First-principles data

Crystal; Space group; System; experiment; Method; Remark; Result
In2B2P3As; P-4m2; -; -; PET-OMAD-S (machine-learned potential); -; "shear modulus (Hill average) 24.53 GPa; Young's modulus (Hill average) 67.83 GPa; elastic constant C11 122.7 GPa; elastic constant C12 68.89 GPa; elastic constant C13 86.79 GPa; elastic constant C33 150.6 GPa"
ordered Zn0.5Cd0.5AsP; P1; -; -; HSE06; -; volume 22.0 Å³ per atom
CoGe2I6; C2/m; -; -; PBEsol+DMFT; -; "largest lasting moment of a d shell in the paramagnet 2.942 μB; largest instantaneous moment of a d shell 2.954 μB"
ZrMoSe3Te; P3m1; shear strain of +4.5% between the [1-100] and [0001] directions; -; LDA (VWN); -; density of states within about 0.2 eV of the Fermi level 0.347 states/eV per atom
Cu3ZnGa2; P4/mmm; on the lattice of Ir3ZnGa2; -; r²SCAN; without LO-TO splitting; top optical phonon 171 cm⁻¹
Zn6S2SeTe3; P3m1; -; -; r²SCAN; -; volume 24.5 Å³ per atom
SnGe5; P3m1; -; -; r²SCAN; without LO-TO splitting; top optical phonon 282 cm⁻¹
MnRuNiAl; F-43m; under uniaxial strain of +1.5% in the [001] direction; -; PBEsol; -; lowest optical phonon at the zone centre (negative if imaginary) 198.3 cm⁻¹
Mg3ZnSe4; R-3m; at 7.5 GPa; -; r²SCAN; -; volume 18.3 Å³ per atom
ordered Mg0.5Zn0.5O; P-6m2; ε_biax = +3% in the (10-10) plane, all other strains zero; Mg0.5Zn0.5O (alloy, P63mc): band gap = 4.5 eV (film); DD-RSH-CAM; -; calculated smallest direct gap 4.958 eV
Au4Al; I4/m; -; -; PBEsol; -; density of states within about 0.4 eV of the Fermi level 0.283 states/eV per atom
CaGe4O9; C2; +1% biaxial strain in the (010) plane; -; r2SCAN+D3(BJ)-ATM; -; calculated band gap 3.90 eV
C11b Cr2Al; -; under uniaxial strain of -1% in the [100] direction; -; r²SCAN; -; "density of states within about 0.2 eV of the Fermi level 0.783 states/eV per atom; mean Fermi velocity 3.004 10⁵ m/s; energy relative to the unstrained cell 1.220 meV/atom; uniaxial stress, positive in tension -3.228 GPa"
RaAlInTe4; I222; under uniaxial strain of -1.2% in the [100] direction; -; r²SCAN; without LO-TO splitting; top optical phonon 310 cm⁻¹
MoPd3; I4/mmm; -; -; EAM (force field); -; lowest optical phonon at the zone centre (negative if imaginary) 123.4 cm⁻¹
CdMgZnSSe2; Cc; under uniaxial strain of +1.5% in the [010] direction; -; r²SCAN; -; "longest distance from Zn to its first shell of neighbours 2.476 Å; mean transverse strain -0.512 %"
GaIn2AlN4; I-4; -; -; PBEsol; -; bulk modulus 163 GPa
Sr2MnHgO2Se2; Cm; -; -; PBEsol; -; bulk modulus 57 GPa
Zr2NbIr2; Immm; fixed Zr2NbCo2 cell; -; HSE06; -; lowest optical phonon at the zone centre (negative if imaginary) 52.84 cm⁻¹
Ta5Pb; Cmmm; -; -; PET-OMAD-S (machine-learned potential); -; "shear modulus (Hill average) 57.59 GPa; Young's modulus (Hill average) 155.8 GPa; Poisson's ratio (Hill average) 0.352; longitudinal speed of sound in a polycrystal 3.885 km/s; transverse speed of sound in a polycrystal 1.855 km/s; elastic Debye temperature 235.3 K"
Ge4SSe2Te; Cmmm; -; -; LDA; -; energy of formation -0.28 eV per atom
AuCu4; I4/m; -; -; AM05; -; volume 12.5 Å³ per atom
HfSTe; R-3m; -; -; HISS; -; calculated band gap 0.53 eV
ordered ZrIn0.5Al0.5; Cmmm; -; -; r²SCAN; -; volume 20.6 Å³ per atom